Computed values

RuCo3Si4 (space group #146) by SevenNet-0 (machine-learned potential) => mean atomic volume 11.5 Å^3/atom
cubic perovskite PbVO3, spins alternating (001) planes by DFT-PBE => mean atomic volume 11.9 Å^3/atom [experiment: PbVO3 (P4mm): volume 13.49 Å³/atom (293 K, diffraction)]
TiVO4 (space group P21/c), -1.6% uniaxial strain along [100] by PET-OMat-S (machine-learned potential) => mean atomic volume 10.4 Å^3/atom
In4Al3P3As4 (space group #160) by GFN1-xTB (tight binding) => mean atomic volume 24.4 Å^3/atom
Ta4VCN4 (space group #8), +1.5% uniaxial strain along [001] by DFT-PBE => mean atomic volume 10.7 Å^3/atom
LiInF4 (space group #166) by PBE+D3(BJ) => mean atomic volume 11.8 Å^3/atom [experiment: LiInF4 (Pbcn): volume 11.54 Å³/atom (diffraction)]
Ag5PdSn2 (space group Pmm2) by DFT-PBE => mean atomic volume 18.8 Å^3/atom
potassium hydride (space group #225) by DFT-PBE => mean atomic volume 23.0 Å^3/atom [experiment: volume 23.15 Å³/atom (diffraction)]